Simulation summary

Ti4FeSi3 (space group I4/mcm), no spin; r2SCAN; volume per atom 14.2 Å³/atom
Cu₂ZnI₄ (space group P4̄2m, tetragonal); HSE06; calculated minimum direct band gap 2.78 eV; vs experimental value: Cu2ZnI4 (I-42m): band gap 3.1 eV (film, optical absorption)
Ni5Ga2Te4 (space group P-3m1); r²SCAN+rVV10; E_form -0.24 eV per atom
Mg₄Co₂TiO₈ (space group I4/mmm, tetragonal); r²SCAN+U; volumetric mass density 4.29 g/cm^3; formation energy with respect to competing phases 36 meV per atom
HfReBN (space group Cmcm, orthorhombic); PBE; net spin moment 0.00 Bohr magnetons per atom
GdThTe₆ (space group Amm2, orthorhombic); r²SCAN+rVV10; E_form -1.11 eV per atom
V₂Be₃B (space group Cmcm, orthorhombic); r2SCAN; maximum on-site magnetic moment 0.09 μ_B; magnetisation μ0M 0.05 T; spin polarization ratio at the Fermi energy (absolute value) 16 %
Cs₃Mn₂Cl₉ (space group P1, triclinic); r²SCAN+U+rVV10; calculated bandgap 0.54 eV